Computed values

TaCuGe2 (P4/nmm) by r²SCAN → cell parameter a 3.671 Å, c lattice constant 8.940 Å, density 10.74 g/cm^3, mean nearest-neighbour distance 2.560 Å
monoclinic PbTiO3 (P2_1/m), (100) biaxial strain, ε = -3% by r²SCAN → cell parameter a 6.267 Å, b-axis length 3.725 Å, c lattice constant 6.478 Å, density 6.832 g/cm^3, mean nearest-neighbour distance 1.909 Å, min. O–1NN distance 1.742 Å; vs measured: unstrained PbTiO3 (tetragonal, P4mm): density = 7.94 g/cm³ (calculated from crystal structure)
CrHfAs2 (P-3m1) by r²SCAN → cell parameter a 3.708 Å, c lattice constant 6.210 Å, density 8.541 g/cm^3, mean nearest-neighbour distance 2.609 Å, min. Cr–1NN distance 2.571 Å, first-shell Cr bond distance (max.) 2.571 Å
tetragonal AuIn3As2Te2 (P-4m2), at p = 2 GPa by r²SCAN → cell parameter a 4.371 Å, c lattice constant 12.50 Å, density 6.580 g/cm^3, mean nearest-neighbour distance 2.655 Å, min. In–1NN distance 2.631 Å, first-shell In bond distance (max.) 2.792 Å
Li3NbO4 (I4/mmm), at 6 GPa by r²SCAN → cell parameter a 4.071 Å, c lattice constant 8.184 Å, density 4.352 g/cm^3, mean nearest-neighbour distance 1.988 Å, min. Nb–1NN distance 1.906 Å, first-shell Nb bond distance (max.) 2.035 Å
monoclinic PdSiS3 (C2/m), ε_[010] = -2.25%, uniaxial by r2SCAN+rVV10 → cell parameter a 14.03 Å, b-axis length 3.326 Å, c lattice constant 9.193 Å, density 3.731 g/cm^3, mean nearest-neighbour distance 2.176 Å, min. Si–1NN distance 2.136 Å
monoclinic Zr2TiSSe5 (Cm) by r2SCAN+D3(BJ) → cell parameter a 13.77 Å, b-axis length 3.690 Å, c lattice constant 8.798 Å, density 5.076 g/cm^3, mean nearest-neighbour distance 2.575 Å, β (conventional cell) 105.9 degrees
VPt2Se4Te2 (C2/m) by r2SCAN+rVV10 → cell parameter a 6.670 Å, b-axis length 11.16 Å, c lattice constant 5.503 Å, density 8.217 g/cm^3, mean nearest-neighbour distance 2.562 Å, β (conventional cell) 93.04 degrees
orthorhombic VRuPtAu (Pmmm), (100) biaxial strain, ε = -1.5% by r²SCAN (remark: doubtful) → cell parameter a 3.880 Å, b-axis length 3.811 Å, c lattice constant 3.986 Å, density 15.33 g/cm^3, mean nearest-neighbour distance 2.719 Å, min. V–1NN distance 2.719 Å
rhombohedral PrNiO3 (R-3c) by PBEsol → cell parameter a 5.404 Å, c lattice constant 12.61 Å, density 7.732 g/cm^3, mean nearest-neighbour distance 1.998 Å, mean separation ⟨d⟩ between nickel and its 6 closest neighbors 1.929 Å; vs measured: a = 5.461, c = 13.132 Å (rhombohedral R-3c, 873 K, hexagonal axes)
Y2ScInN4 (P4mm) by r²SCAN → cell parameter a 3.378 Å, c lattice constant 9.437 Å, density 6.068 g/cm^3, mean nearest-neighbour distance 2.287 Å, min. Sc–1NN distance 2.222 Å, first-shell Sc bond distance (max.) 2.389 Å
orthorhombic WNbS2Se2 (Amm2) by r2SCAN+D3(BJ) → cell parameter a 12.56 Å, b-axis length 3.316 Å, c lattice constant 5.742 Å, density 6.925 g/cm^3, mean nearest-neighbour distance 2.499 Å, mean separation ⟨d⟩ between tungsten and its 6 closest neighbors 2.531 Å
rhombohedral Pb4CdSTe4 (R-3m), (0001) biaxial strain, ε = +0.8% by HSE06 → cell parameter a 4.504 Å, c lattice constant 54.16 Å, density 7.768 g/cm^3, mean nearest-neighbour distance 3.126 Å, min. Te–1NN distance 3.073 Å, first-shell Te bond distance (max.) 3.256 Å
hexagonal W2GaC (P6_3/mmc), at p = 1.5 GPa by r²SCAN → cell parameter a 3.051 Å, c lattice constant 13.06 Å, density 14.18 g/cm^3, mean nearest-neighbour distance 2.271 Å, min. C–1NN distance 2.116 Å, first-shell C bond distance (max.) 2.116 Å
tetragonal ZnSnP2 (P-4m2), at p = 2 GPa by r²SCAN → cell parameter a 3.970 Å, c lattice constant 5.581 Å, density 4.646 g/cm^3, mean nearest-neighbour distance 2.391 Å, min. Sn–1NN distance 2.504 Å, first-shell Sn bond distance (max.) 2.504 Å; vs measured: ZnSnP2 (chalcopyrite, I-42d) at ambient pressure: density = 4.527 g/cm³ (X-ray)
monoclinic BaSrBi2S5 (Cm) by r²SCAN → cell parameter a 14.46 Å, b-axis length 5.316 Å, c lattice constant 8.480 Å, density 5.019 g/cm^3, mean nearest-neighbour distance 2.818 Å, β (conventional cell) 125.4 degrees
Nb5Ga (P2/m) by r²SCAN → cell parameter a 4.470 Å, b-axis length 3.442 Å, c lattice constant 7.174 Å, density 8.458 g/cm^3, mean nearest-neighbour distance 2.800 Å, β (conventional cell) 108.2 degrees
orthorhombic MgY2Ni2 (Immm), at p = 1.5 GPa by r²SCAN → cell parameter a 4.319 Å, b-axis length 5.603 Å, c lattice constant 8.071 Å, density 5.433 g/cm^3, mean nearest-neighbour distance 2.633 Å, average nearest-neighbor distance at the 10-coordinate Ni site 2.863 Å
cubic PtN2 (Pa-3) by r²SCAN → cell parameter a 4.820 Å, density 13.23 g/cm^3, mean nearest-neighbour distance 1.639 Å; vs measured: a = 4.804 Å (synchrotron X-ray diffraction)
SnGeSTe (Cm) by PBEsol → cell parameter a 7.265 Å, b-axis length 4.117 Å, c lattice constant 13.61 Å, density 5.832 g/cm^3, mean nearest-neighbour distance 2.712 Å, β (conventional cell) 100.8 degrees
In2AlP2As (I-4m2), +0.8% biaxial strain in the (001) plane by r²SCAN → cell parameter a 4.146 Å, c lattice constant 17.33 Å, density 4.388 g/cm^3, mean nearest-neighbour distance 2.497 Å, min. In–1NN distance 2.561 Å, first-shell In bond distance (max.) 2.610 Å
cubic Mg3AuN (Pm-3m) by r²SCAN → cell parameter a 4.229 Å, density 6.234 g/cm^3, mean nearest-neighbour distance 2.290 Å
trigonal Be3Zn3S5Se (P3m1), (0001) biaxial strain, ε = -1% by r²SCAN → cell parameter a 3.621 Å, c lattice constant 18.20 Å, density 3.717 g/cm^3, mean nearest-neighbour distance 2.193 Å, min. Zn–1NN distance 2.278 Å, first-shell Zn bond distance (max.) 2.356 Å
monoclinic LiO (C2/m), ε_[010] = -2.4%, uniaxial by r²SCAN → cell parameter a 5.680 Å, b-axis length 3.393 Å, c lattice constant 3.877 Å, density 2.203 g/cm^3, mean nearest-neighbour distance 1.721 Å, min. O–1NN distance 1.514 Å; vs measured: unstrained LiO (P63/mmc): density = 2.3 g/cm³